B1 Pt3 Y1 (space group R-3m) by PET-OMat-S (machine-learned potential) => atomic volume 16.3 Å³ per atom
Br3 Cl3 Cs2 Pb2 (space group Pmm2) by SevenNet-l3i5 (machine-learned potential) (remark: without LO-TO splitting) => ω_max(Γ) 190 cm⁻¹
Cu1 O2 Zn1 (space group P3m1) by SevenNet-0 (machine-learned potential) (remark: without LO-TO splitting) => ω_max(Γ) 445 cm⁻¹
In1 P1, -1.5% biaxial strain parallel to (001) by CHGNet 0.3.0 (machine-learned potential) (remark: without LO-TO splitting) => ω_max(Γ) 187 cm⁻¹ [experiment: unstrained In1 P1 (zinc blende, F-43m): highest zone-centre phonon = 305 cm⁻¹ (single crystal, 300 K, Raman scattering)]
willemite-II Si3N4 by AM05 => atomic volume 9.7 Å³ per atom [experiment: Si3N4 (P63/m): volume = 10.39 Å³/atom (200 K, diffraction)]
HfZr3C4 (space group Pm-3m), +1.2% biaxial strain in the (110) plane by DFT-PBEsol => atomic volume 12.8 Å³ per atom
S2 Sn1, atomically thin sheet by HSE06@PBE => EA 4.88 eV
O6 Pb2 Sn1 Ti1 (space group P4/mmm) by DFT-PBE => enthalpy of formation -1.79 eV/atom